DFT results

Compound; Symmetry; Case; Theory; Remark; Result; lab value
BaCaBiF; #129; -; PET-MAD-S 1.6 (machine-learned potential); -; formation energy -2.3 eV/atom; -
Ba2P2O7; C2/m; -; MACE-MPA-0+D3(BJ) (machine-learned potential); without LO-TO splitting; highest zone-center phonon 1036 cm-1; -
Be4Zn4S5Se3; #156; -; GGA-PBEsol; without LO-TO splitting; highest zone-center phonon 618 cm-1; -
BaCuTe2; I-4m2; -; r²SCAN; -; lowest optical phonon at the zone centre (negative if imaginary) 38.74 cm⁻¹; -
FeCo3Pt2; P2/m; -; PET-OMat-S (machine-learned potential); without LO-TO splitting; highest zone-center phonon 263 cm-1; -
PbGe9; #8; -; r²SCAN; without LO-TO splitting; highest zone-center phonon 283 cm-1; -
InGa3N4; #115; +0.75% uniaxial strain along [100]; PET-OMat-S+D3(BJ) (machine-learned potential); -; "energy relative to the unstrained cell 0.530 meV/atom; uniaxial stress, positive in tension 1.782 GPa"; -
Mn4Pt3Ni; #123; -; HSE; -; "density of states within about 0.2 eV of the Fermi level 0.181 states/eV per atom; spin polarisation near the Fermi level 10.36 %; largest spin moment on one atom 4.365 μB"; -
Hf2CSe; #194; -; SevenNet-0 (machine-learned potential); -; bulk modulus 149 GPa; -
Na2InAsIBr5; #1; -; GGA-PBEsol; -; lowest optical phonon at the zone centre (negative if imaginary) 34.15 cm⁻¹; -
YN; P63/mmc; -; GGA-PBEsol; -; volume 17 Å³/atom; YN (Fm-3m): volume = 14.65 Å³/atom (diffraction)
Ag4RhNi; I422; -; HSE; -; magnetic moment 0.2 μB/atom; -
Ba3HfZrTiO9; P3m1; -; MACE-MPA-0 (machine-learned potential); -; formation energy -3.4 eV/atom; -
InAl2Te3; C2/m; -; HSE06+D3(BJ); without LO-TO splitting; highest zone-center phonon 433 cm-1; -
Ti5Pd3; #123; -; HSE; doubtful: it includes the strain energy of another functional's geometry; formation energy -0.5 eV/atom; -
vulcanite CuTe; Pmmn; +4.5% biaxial strain in the (001) plane; r2SCAN+D3(BJ); -; lowest optical phonon at the zone centre (negative if imaginary) 73.94 cm⁻¹; -
RbPbIrH6; #156; -; r²SCAN; -; static dielectric constant 20; -
Hf3VP4; P3m1; on the lattice of Hf3TiP4; TM; -; "density of states within about 0.2 eV of the Fermi level 0.490 states/eV per atom; spin polarisation near the Fermi level 43.49 %; largest spin moment on one atom 0.933 μB"; -
PbLa2SnO6; #146; -; MACE-MPA-0 (machine-learned potential); without LO-TO splitting; highest zone-center phonon 525 cm-1; -
Zn2SnSeS3; #8; -; evGW@r2SCAN; -; calculated smallest direct gap 3.268 eV; -
SrMg2Ti2O7; #44; at 4 GPa; HSE; -; calculated band gap 3.8 eV; -
Hf2TiN; #71; -; HSE; doubtful: it includes the strain energy of another functional's geometry; formation energy -1.0 eV/atom; -
Cs2SrOsO6; Fm-3m; -; GGA-PBEsol; -; bulk modulus 77 GPa; -
SiSe2; I-42d; at 1.5 GPa; DD-RSH-CAM; -; calculated smallest direct gap 3.514 eV; -
InGa4PAs4; R3m; -; r²SCAN; -; volume 23 Å³/atom; -
RbAu; #225; -; GGA-PBEsol; -; volume 40 Å³/atom; RbAu (Pm-3m): volume = 34.41 Å³/atom (293 K, diffraction)
Zr4Au3In; #123; -; GGA-PBEsol; -; "density of states within about 0.2 eV of the Fermi level 0.941 states/eV per atom; shear modulus (Hill average) 43.72 GPa; Young's modulus (Hill average) 118.2 GPa; elastic constant C11 164.1 GPa; elastic constant C12 99.36 GPa; elastic constant C13 121.1 GPa"; -
Y3RhIn2Al3; P-62m; -; SCAN; -; formation energy -0.8 eV/atom; -
Ba3Mg2Cu2Bi4; #164; -; WC; -; formation energy -0.6 eV/atom; -
Mg2GaSi; #38; -1.5% uniaxial strain along [100]; r2SCAN+SOC; -; volume 19 Å³/atom; -
S; #154; +0.75% uniaxial strain along [0001]; HSE06+D3; -; mean transverse strain -0.112 %; -
Sr4CdHgAs4; #8; +1% biaxial strain in the (001) plane; r²SCAN; -; lowest optical phonon at the zone centre (negative if imaginary) 44.92 cm⁻¹; -